Calculated properties

Rb2NpI6 (R-3) was studied in r²SCAN+rVV10, where its Rb 4p electron count per atom (filled states) equals 6.0, its centroid of the occupied Rb 4p PDOS (E_VBM = 0) equals -10.09 eV, its Np 6d electron count per atom (filled states) equals 2.4, its Np 5f electron count per atom (filled states) equals 4.0, its centroid of the occupied Np 5f PDOS (E_VBM = 0) equals -0.60 eV and its I 5p electron count per atom (filled states) equals 5.3.
Ta5VIr2 (P-4m2) was studied in r2SCAN meta-GGA, where its EFG tensor eigenvalue Vzz for V equals -1.61 ×10²¹ V/m², its EFG asymmetry parameter η at the V site equals 0.00, its magnitude of e²qQ/h at the V site equals 2.03 MHz and its V NQR frequency ν_NQR (highest line) equals 0.434 MHz.
Within r²SCAN+rVV10, Ba2InCrTe5 (Cmc21) is found to have an elastic modulus c11 of 68.5 GPa, an elastic modulus c12 of 18.0 GPa, an elastic modulus c13 of 25.3 GPa, an elastic modulus c22 of 41.4 GPa, an elastic modulus c23 of 25.1 GPa and an elastic modulus c33 of 48.2 GPa.
Within r2SCAN meta-GGA, Fe2Al3 (I4/mmm) is found to have a G-modulus of 101 GPa, a Young modulus of 238 GPa, a ν of 0.18, a ρ_calc of 5.15 g/cc, a bulk modulus B of 124 GPa and a universal elastic anisotropy index of 0.52.
ScGeNbO6 (P42nm) was studied in r2SCAN meta-GGA, where its mean atomic volume equals 11.0 Å3/atom.
Within r2SCAN meta-GGA, FrSi(P2O7)F (P21) is found to have a F 2p electron count per atom (filled states) of 5.7 and a centroid of the occupied F 2p PDOS (E_VBM = 0) of -3.40 eV.
Within r2SCAN meta-GGA, MgIrCu (Imma) is found to have a calculated energy gap including spin-orbit interaction of 0.00 eV.
Within r2SCAN meta-GGA, Y2MgCoC (P4/mmm) is found to have an average atomic basin volume of yttrium from Bader analysis of 18.1 Å^3, an average atomic basin volume of magnesium from Bader analysis of 23.4 Å^3, an average atomic basin volume of cobalt from Bader analysis of 21.4 Å^3 and an average atomic basin volume of carbon from Bader analysis of 14.5 Å^3.
Ni7SbP2 (I4/mmm) was studied in r2SCAN meta-GGA, where its EFG tensor eigenvalue Vzz for Sb equals 0.74 ×10²¹ V/m², its EFG asymmetry parameter η at the Sb site equals 0.00, its magnitude of e²qQ/h at the Sb site equals 9.77 MHz, its Sb NQR frequency ν_NQR (highest line) equals 2.93 MHz, its EFG tensor eigenvalue Vzz for P equals 1.40 ×10²¹ V/m² and its EFG asymmetry parameter η at the P site equals 0.00.
EuNiIn4 (Cmcm) was studied in r2SCAN meta-GGA, where its fractional change in magnetic moment per fractional change in volume equals 0.03 and its bulk modulus B equals 61.4 GPa.
Within r²SCAN with spin–orbit coupling, NaCuS2 (Pnnm) is found to have a SOC-corrected r2SCAN band gap of 1.00 eV.
Ca12Cu6In (Im-3) was studied in r2SCAN meta-GGA, where its elastic modulus c11 equals 46.7 GPa, its elastic modulus c12 equals 18.9 GPa and its elastic modulus c44 equals 11.9 GPa.
Sr2ZnN2 (I4/mmm) was studied in r2SCAN meta-GGA, where its electron mass m* in the basal (ab) plane equals 0.67 m₀ and its electron effective mass along the c axis equals 0.23 m₀.
Within r2SCAN meta-GGA, LaAu(CO3)2 (C2/c) is found to have an effective mass mn* for electrons 18° away from [101] of 0.74 m₀, an electron m* (∥ b) of 2.0 m₀ and an effective mass mn* for electrons 3° away from [10−1] of 2.4 m₀.
Sn3S4 (R-3m) was studied in r²SCAN+rVV10, where its E_form equals -0.43 eV per atom.
K7NbAs4 (Pmn21) was studied in HSE06 hybrid DFT, where its calculated smallest direct band-gap energy Eg,dir equals 1.93 eV and its calculated energy gap including spin-orbit interaction equals 1.89 eV. In the lab, it shows a band gap of 1.8 eV.
G-phase Ta6Fe16Si7 (Fm-3m) was studied in r2SCAN meta-GGA, where its orbital-resolved DOS at EF for Ta 5d (eV⁻¹ per Ta atom) equals 0.52, its orbital-resolved DOS at EF for Fe 3d (eV⁻¹ per Fe atom) equals 0.65 and its orbital-resolved DOS at EF for Si 3p (eV⁻¹ per Si atom) equals 0.13.
Within r2SCAN meta-GGA, Sc3Au2Ga4 (C2/m) is found to have a density of states at the Fermi level with spin-orbit coupling of 0.41 per eV per atom.
Within r2SCAN meta-GGA, La10Si8N3 (P-62m) is found to have an ε2 at 0.5 eV excluding the intraband (Drude) term of 26, an ε2 at 0.75 eV excluding the intraband (Drude) term of 15, an ε2 at 1 eV excluding the intraband (Drude) term of 9.8, an ε2 at 1.25 eV excluding the intraband (Drude) term of 13, an ε2 at 1.5 eV excluding the intraband (Drude) term of 16 and an ε2 at 2 eV excluding the intraband (Drude) term of 15.
C12H14N2 (P21) was studied in r²SCAN+rVV10 shifted to the HSE06 gap, where its n(0) equals 1.73, its high-frequency dielectric constant ε∞ equals 2.98, its index of refraction at 589 nm equals 1.76, its birefringence Δn at long wavelengths equals 0.075, its Δn at 589 nm equals 0.082 and its Abbe's number equals 29.
CrMn2SbN (P4/mmm) was studied in r2SCAN meta-GGA, where its σ_abs/V for a small spherical nanoparticle in water at λ = 400–700 nm equals 15 μm²/μm³ and its σ_abs/V for a small spherical nanoparticle in water at λ = 700–1350 nm equals 5.5 μm²/μm³.
Within r2SCAN meta-GGA, Y3GaO (Pm-3m) is found to have a σ_abs/V for a small spherical nanoparticle in water at λ = 400–700 nm of 19 μm²/μm³ and a σ_abs/V for a small spherical nanoparticle in water at λ = 700–1350 nm of 4.0 μm²/μm³.
SrPt2SnSi (P4/nmm) was studied in r2SCAN meta-GGA, where its g(EF) equals 0.42 per eV per atom.
Within HSE06 hybrid DFT, CsRb2VSe4 (I-42m) is found to have a calculated bandgap energy of 2.12 eV.